Simulation summary

Compound & Symmetry & Case & Theory & Remark & Result & observed \\
\hline
Bi1 N1 O4 & Aem2 & - & rVV10 & - & CBM effective mass 0.85 mₑ & - \\
Co12CuPd3 & P-6m2 & - & EAM (force field) & - & isotropic shear modulus μ (Hill approximation) 55.46 GPa; VRH Young's modulus 150.1 GPa; C11 245.7 GPa; C12 149.2 GPa; C13 114.0 GPa; C33 288.0 GPa & - \\
Co1 Mn2 Sn1 & F-43m & - & DFT (PBEsol) & doubtful & lattice parameter along the a axis 5.918 Å & a = 6.059 Å (polycrystal, powder XRD) \\
B20 PtAl & P213 & Ru substituting for Pt, 1 in 16 & HISS & - & DOS near EF (about ±0.4 eV) 0.261 states/eV per atom & - \\
Ba1 Ga1 Pd2 & R-3m & - & r2SCAN meta-GGA & - & lattice parameter along the a axis 4.419 Å; lattice parameter c 16.77 Å; crystallographic density Dx 7.377 g/cm³; average nearest-neighbour interatomic distance 2.773 Å; minimum interatomic distance 2.599 Å & - \\
S7 Se3 W5 & - & N atom occupying a S lattice site (site 3 of 7) in a sheet, 1 out of 14 & DFT-LDA & doubtful & work function 5.50 eV & - \\
As2 Fe4 Sc1 & P42/mnm & (001) face, t_film = 9.3 Å & DFT (PBEsol) & - & average nearest-neighbour interatomic distance 2.404 Å; film thickness measured between the outermost atomic centers 7.917 Å; minimum interatomic distance 2.299 Å & - \\
Ag3 K4 Li1 S8 Ti2 & P1 & - & DFT (PBEsol) & - & formation enthalpy -0.99 eV/atom & - \\
As1 La2 Sb1 & P4/mmm & - & r2SCAN meta-GGA & - & DOS near EF (about ±0.4 eV) 0.112 states/eV per atom & - \\
Cu1 Mg4 Rh3 & I4/mmm & (100) face, t_film = 8.7 Å & HSE06 hybrid DFT & - & work function 4.05 eV & - \\
HfAuAl & P31m & neutral Al-on-Hf antisite, 27-atom cell & HSE06 hybrid DFT & - & DOS near EF (about ±0.4 eV) 0.227 states/eV per atom & - \\
Zr5TiN6 & P-3m1 & Sn substituting for Ti, 1 in 4 & HSE06 hybrid DFT & - & DOS near EF (about ±0.4 eV) 0.296 states/eV per atom & - \\